First-principles data

hexagonal O<sub>2</sub>Sb (P-6m2, #187) by r2SCAN meta-GGA -> volume 16.3 Å³ per atom; vs measured: O2Sb (Pna21): volume 12.81 Å³/atom (diffraction)
monoclinic B<sub>3</sub>Ca<sub>5</sub>FO<sub>9</sub> (Cm, #8) by r2SCAN meta-GGA -> volume 12.6 Å³ per atom; vs measured: volume 12.59 Å³/atom (diffraction)
chalcopyrite GaLiTe<sub>2</sub> by HSE06 hybrid DFT -> volume 30.1 Å³ per atom
tetragonal SeYZr<sub>2</sub> (P4/nmm, #129), no spin by r2SCAN meta-GGA -> volume 24.1 Å³ per atom